Simulation summary

Q: What does PBE+D3(BJ) give for a 2D slab of HfTe2 [P-3m1, #164] (4L)?
A: The cleavage energy E_cl is 0.55 J m-2.

Q: What does PET-OMAD-S (machine-learned potential) give for the (001) MoAl12 surface [Im-3, #204] (7.6 Å thick layer)?
A: The surface energy per unit area is 1.25 J m-2.

Task: estimate the rev-vdW-DF2 result for a sheet of Ge2BiSb3Te8 [Cm] (2 layers).
Answer: average nearest-neighbour interatomic distance 2.970 angstrom, out-of-plane distance between the outermost atoms 25.18 angstrom and average interlayer spacing 14.03 angstrom

Q: What does DFT (r2SCAN) give for Vac_C⁰ (next to 4 V and 2 Zr) in ZrVC2 [P4/mmm, #123] (biaxially strained by +1.5% in the (001) plane, cell of 32 atoms)?
A: The electronic density of states near the Fermi level (within about 0.4 eV) is 0.382 states/eV per atom.

Q: What does rev-vdW-DF2 give for a 2D slab of WSeTe [P-3m1, #164] (3L) (remark: doubtful)?
A: The electron affinity χ is 4.00 eV.

Experimentally, SrTiO3 (I4/mcm) has a band gap of 3.25 eV (perovskite, single crystal, 8 K, time-gated photoluminescence).
Q: What does PBE0 give for tetragonal SrTiO3 [I4/mcm, #140]?
A: The calculated energy band gap is 4.06 eV.

Q: What does DFT-LDA give for V_Cl⁰ in ZrPCl [P3m1, #156] (biaxially strained by +2.4% in the (0001) plane, cell of 27 atoms) (remark: doubtful)?
A: The net magnetic moment of the simulation cell (spin only) is 0.000 μB and the largest local spin magnetic moment μ_spin is 0.000 μB.

Q: What does DFT (PBE) give for CsNaCl2 [R-3m, #166]?
A: The formation energy is -1.85 eV per atom.

In experiments on bulk TlI (Cmcm), the band gap is 2.8 eV.
Q: What does HSE06@PBE give for a 2D slab of yellow TlI (layer number N = 1)?
A: The calculated energy band gap is 3.38 eV.

Q: What does rSCAN give for Ba2SnPbTi4O12 [Amm2, #38] (remark: doubtful)?
A: The average electron effective mass is 1.05 m_0.

Q: What does DFT (PBE) give for a slab model of the (110) surface of CoAl (≈8-Å-thick layer)?
A: The electronic density of states near the Fermi level (within about 0.2 eV) is 0.707 states/eV per atom.

Task: estimate the rSCAN result for a 2D slab of MoSTe (remark: doubtful).
Answer: electron affinity χ 3.55 eV

Task: estimate the GFN1-xTB (tight binding) result for a 2D slab of WSe2 (with +1% equibiaxial strain applied in the sheet plane).
Answer: calculated maximum bandgap in the neighbourhood of the Fermi energy 1.758 eV and calculated HOMO-LUMO gap 1.758 eV

Q: What does PBE+D3(BJ) give for a sheet of tetradymite-type Sb2SeTe2 [R-3m] (1 layer)?
A: The average electron effective mass is 0.10 m_0.

Q: What does DFT (PBE) give for LiIn [Pm-3m, #221]?
A: The electronic density of states near the Fermi level (within about 0.4 eV) is 0.325 states/eV per atom.

Task: estimate the DFT (PBEsol) result for MgCdS2 [P4/mmm, #123].
Answer: lattice constant a 3.756 angstrom, c-axis lattice parameter 5.315 angstrom, mass per unit volume 4.448 g/cm^3, average nearest-neighbour interatomic distance 2.656 angstrom and minimum interatomic distance 2.656 angstrom